Simulation summary

- L12 ZrRh3: SevenNet-0 (machine-learned potential) mean atomic volume 15.7 Å³/atom [measured: volume = 15.06 Å³/atom (diffraction)]
- Al3 As3 Ga1 P1 (R3m, #160): DFT-LDA mean atomic volume 21.7 Å³/atom
- Ca1 Nb2 O6 (P42/mnm, #136): DFT (PBEsol) mean atomic volume 12.5 Å³/atom [measured: Ca1 Nb2 O6 (Pbcn): volume = 12.41 Å³/atom (diffraction)]
- defect chalcopyrite HgGa2Se4 (I-4, #82): MACE-MPA-0 (machine-learned potential) mean atomic volume 27.4 Å³/atom
- MgGa2O4 (I4/mmm): DFT (PBE) mean atomic volume 11.2 Å³/atom
- Al6 Ga1 (C2/m, #12): DFT (PBEsol) mean atomic volume 16.3 Å³/atom
- Nb1 Ru4 Ta3 (I4/mmm, #139), at 4 GPa: DFT (PBE) mean atomic volume 15.8 Å³/atom
- Al1 Ga1 In1 P3 (Cm, #8), Cm order with 71% unlike pairs: PET-OMAD-S+D3(BJ) (machine-learned potential) mean atomic volume 21.3 Å³/atom
- Ni7 Pd1 Si4 (P-3m1, #164), at 5 GPa: SevenNet-0 (machine-learned potential) mean atomic volume 11.1 Å³/atom
- Hf1 Si2 Zr1 (P21/m, #11), +1% biaxial strain in the (001) plane: WC mean atomic volume 17.3 Å³/atom
- Ag2 Ni1 Sn1 (Fm-3m, #225): PET-OMat-S (machine-learned potential) mean atomic volume 17.3 Å³/atom
- F1 Hg2 N1 (R3m, #160): PBE+D3(BJ) mean atomic volume 19.8 Å³/atom
- MgCuPCl (Pmm2), at 1.5 GPa: DFT-LDA mean atomic volume 19.9 Å³/atom
- Li2 Nb1 Se2 (Fmm2, #42): r2SCAN meta-GGA mean atomic volume 20.7 Å³/atom
- Ge1 S1 Sn1 Te1 (P4/mmm, #123), at 1 GPa: DFT (PBE) mean atomic volume 26.0 Å³/atom
- Co1 Fe1 Mn2 (Pmm2, #25), +2% uniaxial strain along [001]: MEAM (force field) mean atomic volume 11.8 Å³/atom
- C1 N5 Ti6 (P2/m, #10), +3% uniaxial strain along [010]: MACE-MPA-0 (machine-learned potential) mean atomic volume 9.8 Å³/atom
- Hf1 O6 Pb2 Ti1 (Pmm2, #25): SevenNet-0 (machine-learned potential) mean atomic volume 14.0 Å³/atom
- WAsBr (P-6m2): rev-vdW-DF2 mean atomic volume 19.9 Å³/atom
- Hf1 S2 Se2 Sn1 (Pm, #6), +2.4% biaxial strain in the (100) plane: PBE+D3(BJ) mean atomic volume 24.3 Å³/atom
- Pb3HgSnS5 (I4mm), at 1 GPa: PET-OMat-S (machine-learned potential) mean atomic volume 25.4 Å³/atom
- Hf3 S1 Se5 (P3m1, #156): PBE+D3(BJ) mean atomic volume 23.8 Å³/atom
- N5 Nb3 Zr2 (R-3m, #166), at 1.5 GPa: r2SCAN meta-GGA mean atomic volume 11.2 Å³/atom
- Tl8SeS4Te3 (Cmm2): DFT (PBEsol) mean atomic volume 28.1 Å³/atom
- In3GaSe4 (P3m1), +1% uniaxial strain along [0001]: PBE+D3(BJ) mean atomic volume 28.4 Å³/atom
- As2 In7 N5 (R3m, #160): DFT (PBEsol) mean atomic volume 18.5 Å³/atom
- B1 C2 P1 (P2221, #17), -2.4% uniaxial strain along [100]: SevenNet-0 (machine-learned potential) (remark: doubtful: it relaxed to a cell whose proportions differ from the given one's by over 8%) mean atomic volume 8.1 Å³/atom
- C1 Si1 (P-6m2, #187): DFT (PBE) mean atomic volume 9.1 Å³/atom [measured: C1 Si1 (R3m): volume = 10.35 Å³/atom (diffraction)]
- O5 P1 Ta1 (C2/c, #15): r2SCAN meta-GGA mean atomic volume 12.7 Å³/atom [measured: O5 P1 Ta1 (P21/c): volume = 14.08 Å³/atom (diffraction)]
- Cd3 S1 Se2 (Cm, #8): r2SCAN meta-GGA mean atomic volume 27.7 Å³/atom
- Ge1 Hf1 N2 (R-3m, #166): r2SCAN+rVV10 mean atomic volume 12.6 Å³/atom
- Ca1 Fe2 S4 (I41/amd, #141): DFT (PBE) mean atomic volume 18.5 Å³/atom